According to PBEsol, SnZrHfSe6 (P3m1) has a volume of 24.4 Å³/atom. According to PET-MAD-S 1.6 (machine-learned potential), RhRuZrMg (P-42m) has a volume of 16.0 Å³/atom. According to r²SCAN, ScHg2AgSe2S2 (P1) has a volume of 26.7 Å³/atom. According to PET-OMAD-S (machine-learned potential), Sn7Si2C3 (P3m1) has a volume of 20.3 Å³/atom. According to PBEsol, Pb7S5Se2 (R-3m) (at 4 gigapascals) has a volume of 24.9 Å³/atom. At the GFN1-xTB (tight binding) level, NiSi2 (Fm-3m) (-1.5% biaxial strain in the (001) plane) shows a volume of 15.0 Å³/atom. In the lab, unstrained NiSi2 (Fm-3m) shows a volume of 13.17 Å³/atom (diffraction). At the HSE06 level, ordered Ba1.5Ca0.5HfSe4 (P-3m1) shows a volume of 33.6 Å³/atom. According to HSE06, MoCu2O4 (Fd-3m) has a volume of 11.9 Å³/atom.